According to r2SCAN, orthorhombic intermetallic Au<sub>2</sub>Ag<sub>6</sub>Bi in Immm (under an applied pressure of 3 GPa) (remark: doubtful: the k-mesh, or the interpolation on it, may be too coarse) has a cell length a of 3.063 angstrom, a lattice parameter b of 8.829 angstrom, a lattice parameter c of 12.16 angstrom and a maximum first-shell Bi–neighbour separation r<sub>max</sub> of 3.063 angstrom.

At the r2SCAN level, Rh2CoPb in I4/mmm (remark: doubtful: it relaxed to a cell whose proportions differ from the given one's by over 8%) shows a longitudinal acoustic velocity (polycrystalline average) of 4.293 km s⁻¹, a transverse sound velocity v<sub>t</sub> of the polycrystalline aggregate of 1.871 km s⁻¹ and a Debye characteristic temperature from elastic data of 252.8 K.

According to LDA, orthorhombic intermetallic Ta<sub>3</sub>W<sub>2</sub>Nb<sub>3</sub> in Imm2 (under an applied pressure of 4 GPa) has a DOS within ~0.2 eV of E<sub>F</sub> of 1.037 states/eV per atom.

At the HSE06 level, orthorhombic intermetallic Hf<sub>6</sub>Co<sub>4</sub>Cu<sub>5</sub>Au in Amm2 shows a volume per atom of 15.7 Å3/atom.

At the r2SCAN level, trirutile VTa<sub>2</sub>O<sub>6</sub> (biaxially strained by +3% in the (001) plane) (remark: not the ground state) shows a strong-absorption onset (α = 10 μm⁻¹) of 1.428 eV, a 589 nm reflectivity of 18.83 %, a n(589 nm) of 2.061 and a n(193 nm) of 2.180.

At the rMS-RPBEl level, monoclinic scandium carbide (ScC<sub>2</sub>) in C2/c shows a DOS within ~0.2 eV of E<sub>F</sub> of 0.252 states/eV per atom.

At the HSE06 level, monoclinic KCsNH<sub>5</sub> in Cm shows a volume per atom of 18.7 Å3/atom.

In experiments on C14H12O8S4 (P-1), a = 6.867, b = 7.878, c = 8.434 Å (single crystal, 100 K, single-crystal X-ray diffraction, on the paper's own axes). At the r2SCAN+D3(BJ) level, triclinic C<sub>14</sub>H<sub>12</sub>O<sub>8</sub>S<sub>4</sub> in P-1 (ε_[001] = +1%, uniaxial) shows a cell length a of 6.821 angstrom, a lattice parameter b of 7.748 angstrom, a lattice parameter c of 8.455 angstrom, a density of 1.718 g/cm3, an avg. NN distance r<sub>NN</sub> of 1.249 angstrom and a shortest S–neighbor distance in the first coordination shell of 1.736 angstrom.

According to SevenNet-l3i5 (machine-learned potential), monoclinic nickel tin antimonide (Ni<sub>4</sub>Sn<sub>3</sub>Sb) in C2/m has an E<sub>f</sub> of -0.26 eV/atom.

At the PBEsol level, LaIrCoO6 in P312 (at 8 GPa) shows a volume per atom of 11.9 Å3/atom.

According to AM05, monoclinic yttrium manganese gallium boride (Y<sub>2</sub>Mn<sub>2</sub>Ga<sub>2</sub>B) in C2/m (biaxially strained by -1% in the (100) plane) has a DOS within ~0.2 eV of E<sub>F</sub> of 0.605 states/eV per atom.

Measurements on Ca2SiO4 (P21/c) at ambient pressure find a volume of 12.36 Å³/atom (diffraction). According to PET-OMat-S+D3(BJ) (machine-learned potential), K2NiF4-type dicalcium silicate in I4/mmm (under an applied pressure of 16 GPa) has a volume per atom of 9.8 Å3/atom.

According to optPBE-vdW, monoclinic intermetallic Fe<sub>2</sub>Co<sub>3</sub>Pd<sub>4</sub> in C2/m has a theoretical bandgap of 0.00 eV.

According to PBEsol, tetragonal BeCa<sub>3</sub>N<sub>2</sub>O in P4/mmm has a Debye characteristic temperature from elastic data of 567.6 K.

At the PBEsol+DMFT level, tetragonal intermetallic Ir<sub>4</sub>CoAl<sub>5</sub> in P4/mmm (+2.4% biaxial strain in (001), no Poisson relaxation) shows a maximum long-time d-shell magnetic moment in the paramagnetic phase of 0.319 μB, a max. instantaneous d moment of 1.373 μB and a quasiparticle mass enhancement of 1.424.

At the PET-OMAD-S (machine-learned potential) level, tetragonal intermetallic La<sub>3</sub>ZrIr<sub>2</sub>Rh<sub>2</sub> in P4mm shows an elastic stiffness c44 of 7.14 GPa and a Hill-averaged Poisson ratio of 0.468.